DFT results

| Crystal | Space group | Case | Theory | Remark | Result | experimental value |
|---|---|---|---|---|---|---|
| Zn6SSe2Te3 | Cm | - | HSE06 hybrid DFT | - | calculated largest gap near EF 1.374 eV; calculated HOMO-LUMO gap 1.374 eV | - |
| antimony sulfide (Sb2S3) | P21/c | - | r²SCAN+D3(BJ) | - | calculated largest gap near EF 1.827 eV; calculated HOMO-LUMO gap 1.827 eV | Sb2S3 (stibnite, Pnma): band gap = 1.72 eV |
| Na3Fr2I5 | C2/m | Ca-on-Na substitution (6-fold site), 1 of 9 replaced | HSE06 hybrid DFT | - | calculated largest gap near EF 4.106 eV; calculated HOMO-LUMO gap 0.000 eV | - |
| 3R-silver indium oxide | - | Pd-on-In substitution, 1 of 7 replaced | PBE0 | doubtful: the run may have ended in a false, metastable or unconverged electronic or spin state | calculated largest gap near EF 1.595 eV; calculated HOMO-LUMO gap 0.000 eV | undoped AgInO2 (3-layer polytype, R-3m): band gap = 2.05 eV (powder, diffuse reflectance) |
| GaMg2PN4 | Pmn21 | - | DD-PBE0 | - | calculated largest gap near EF 4.598 eV; calculated HOMO-LUMO gap 4.598 eV | - |
| SrCsCO3F | Amm2 | Lu-on-Sr substitution, 1 of 4 replaced | r2SCAN meta-GGA | - | calculated largest gap near EF 4.799 eV; calculated HOMO-LUMO gap 0.000 eV | - |
| LiRbTe | P4/nmm | neutral missing Te atom, supercell size: 48 atoms | r2SCAN meta-GGA | - | calculated largest gap near EF 1.913 eV; calculated HOMO-LUMO gap 1.096 eV | - |
| GaIn2P2As | Pm | neutral missing P atom (site 4 of 4), supercell size: 24 atoms | HSE06 hybrid DFT | - | calculated largest gap near EF 0.472 eV; calculated HOMO-LUMO gap 0.000 eV | - |
| TaNa2CsS4 | I-42m | Cd-on-Na substitution, 1 of 8 replaced | HSE06 hybrid DFT | - | calculated largest gap near EF 2.439 eV; calculated HOMO-LUMO gap 0.461 eV; net spin magnetisation per cell 1 μ_B; largest atomic spin magnetic moment 0.240 μ_B | - |
| InSbSe | - | Pb substituting for Sb (site 2 of 2) in a sheet, 1 in 12 | HSE06 hybrid DFT | - | calculated largest gap near EF 1.126 eV; calculated HOMO-LUMO gap 0.619 eV; net spin magnetisation per cell 1 μ_B; largest atomic spin magnetic moment 0.126 μ_B | - |
| GaV3O8 | Cm | Ti-on-vanadium substitution (site 1 of 3), 16.7% Ti substitution | PBE0 | doubtful: the cells may differ in a second way, such as a distortion that only some of them made, so their differences needn't come from the stated change | calculated largest gap near EF 2.849 eV; calculated HOMO-LUMO gap 2.849 eV | - |
| Zn7HgS8 | Cm | neutral missing Zn atom (site 4 of 7), supercell size: 32 atoms | r2SCAN meta-GGA | - | calculated largest gap near EF 2.052 eV; calculated HOMO-LUMO gap 0.000 eV | - |
| CrCu2S4 | - | freestanding sheet | r2SCAN meta-GGA | - | calculated largest gap near EF 0.445 eV; calculated HOMO-LUMO gap 0.445 eV | - |
| barium zirconate (BaZrO3) | I4/mcm | Sr-on-Ba substitution, 1 of 8 replaced | DFT (PBEsol) | - | calculated largest gap near EF 3.320 eV; calculated HOMO-LUMO gap 3.320 eV | undoped BaZrO3 (cubic perovskite, Pm-3m): band gap = 5.3 eV |
| In2Ge2O7 | Fd-3m | P substituting for O (2-fold site), 1 in 28 | HSE06 hybrid DFT | - | calculated largest gap near EF 0.415 eV; net spin magnetisation per cell 1 μ_B; largest atomic spin magnetic moment 0.306 μ_B | undoped In2Ge2O7 (C2/m): band gap = 4.43 eV |
| AlGaInN3 | Cc | Si-on-N substitution (next to 1 Al, 2 Ga and 1 In), 4.17% Si substitution | evGW@r²SCAN | - | calculated largest gap near EF 1.040 eV; calculated HOMO-LUMO gap 1.040 eV | - |